Calculated properties

r2SCAN+D3(BJ) gives C₁₅H₁₀O₂ in P-1, #2 (at 1 GPa) a mean atomic volume of 8.7 Å³/atom. When C15H10O2 (P-1) at ambient pressure is measured, the volume is 9.78 Å³/atom (296 K, diffraction).

PBEsol gives FeCN₂ in Cmcm, #63 a mean atomic volume of 9.7 Å³/atom. Experimentally, FeCN2 (P63/mmc) has a volume of 10.87 Å³/atom (293 K, diffraction).

PBEsol predicts that PuCo₂Si₂ in Fmmm, #69 (+2.25% uniaxial strain along [100]) has a mean atomic volume of 14.4 Å³/atom.

LDA predicts that In₅SbSe₉ in P31m, #157 has a mean atomic volume of 25.1 Å³/atom.

CHGNet 0.3.0 (machine-learned potential) predicts that K2RuF6 in P-3m1 has a mean atomic volume of 15.6 Å³/atom.

PBEsol gives Hf₂Mn₃Fe in R-3m, #166 (+2.25% biaxial strain in the (10-10) plane) a mean atomic volume of 13.9 Å³/atom.

PET-OMAD-S (machine-learned potential) gives GeSc₂S₄ in Fmmm, #69 a mean atomic volume of 19.4 Å³/atom.

PBEsol gives MgSc2O4 in Cmce a mean atomic volume of 11.4 Å³/atom.

MACE-MPA-0+D3(BJ) (machine-learned potential) predicts that Sr₃Bi₂Se₆ in R-3m, #166 has a mean atomic volume of 29.4 Å³/atom.

r2SCAN+D3(BJ) gives cytosine monohydrate (C₄H₇N₃O₂) a mean atomic volume of 8.8 Å³/atom. Measurements on it find a volume of 8.77 Å³/atom (97 K, diffraction).

r2SCAN+rVV10 predicts that TaCo₂Al₅ in I4/mmm, #139 has a mean atomic volume of 13.4 Å³/atom.

r2SCAN predicts that orthorhombic Cu₂GeSe₃ in Imm2, #44 (+1.5% uniaxial strain along [010]) has a mean atomic volume of 21.7 Å³/atom. Experiment gives unstrained Cu2GeSe3 (Cc) a volume of 21.48 Å³/atom (293 K, diffraction).

r2SCAN predicts that Fr₂CuBr₅ in P4/mmm, #123 has a mean atomic volume of 38.6 Å³/atom.

r2SCAN predicts that Ga5BN5P in Cm has a mean atomic volume of 11.7 Å³/atom.

PET-OMat-S (machine-learned potential) predicts that Mn₆S₄SeTe in Cm, #8 (remark: not the ground state) has a mean atomic volume of 24.3 Å³/atom.

r2SCAN gives Zn4HfGeO8 in C2/m a mean atomic volume of 11.1 Å³/atom.

PET-OMAD-S (machine-learned potential) gives Tl₂PbBr₄ in C2/m, #12 (-3.6% uniaxial strain along [100]) a mean atomic volume of 34.4 Å³/atom.

PET-OMat-S (machine-learned potential) gives TaW₂Mo₅ in P4/mmm, #123 a mean atomic volume of 16.1 Å³/atom.

PET-OMat-S (machine-learned potential) gives La₂Ni₄GaAl₃ in P-4m2, #115 a mean atomic volume of 17.7 Å³/atom.

r2SCAN gives InAl3PAs3 in Pmm2 (-1.6% uniaxial strain along [001]) a mean atomic volume of 23.4 Å³/atom.

PET-OMAD-S (machine-learned potential) gives BaMg₂Si₂O₇ in C2/c, #15 a mean atomic volume of 13.1 Å³/atom. Experiment gives it a volume of 13.19 Å³/atom (diffraction).

r2SCAN gives SnPb₄S₂Te₃ in I4mm, #107 (-0.8% biaxial strain in the (001) plane) a mean atomic volume of 31.2 Å³/atom.

r2SCAN predicts that Mg2Cd3ZnS6 in P2/m (-2% uniaxial strain along [001]) has a mean atomic volume of 19.0 Å³/atom.

GFN1-xTB (tight binding) gives SiGe4 in R-3m (at 1.5 GPa) a mean atomic volume of 23.3 Å³/atom.

PBEsol predicts that MgCu₂WN₄ in I-42m, #121 has a mean atomic volume of 11.8 Å³/atom.

PBEsol predicts that CuMnO₂ in P-1, #2 (-1% uniaxial strain along [100]) has a mean atomic volume of 11.1 Å³/atom. When unstrained CuMnO2 (C2/m) is measured, the volume is 11.38 Å³/atom (diffraction).

PET-MAD-S 1.6 (machine-learned potential) gives ZnAlInS₂Te₂ in C2, #5 a mean atomic volume of 27.7 Å³/atom.

MACE-MPA-0 (machine-learned potential) predicts that MoPd₅Te in P4/mmm, #123 has a mean atomic volume of 17.2 Å³/atom.

PET-OMat-S+D3(BJ) (machine-learned potential) gives C₈H₁₂O₄ in P-1, #2 (at 6 GPa) a mean atomic volume of 6.6 Å³/atom. When C8H12O4 (P-1) at ambient pressure is measured, the volume is 8.83 Å³/atom (296 K, diffraction).

TPSS predicts that Hf₂PdSb₃ in P-4m2, #115 has a mean atomic volume of 21.9 Å³/atom.

SOGGA gives Sr₂RuO₄ in I4/mmm, #139 (at 15 GPa) a mean atomic volume of 12.2 Å³/atom. Measurements on Sr2RuO4 (I4/mmm) at ambient pressure find a volume of 13.64 Å³/atom (diffraction).

HSE12 gives Sr₂Ag₂PSb in P-6m2, #187 (at 1 GPa) a mean atomic volume of 25.6 Å³/atom.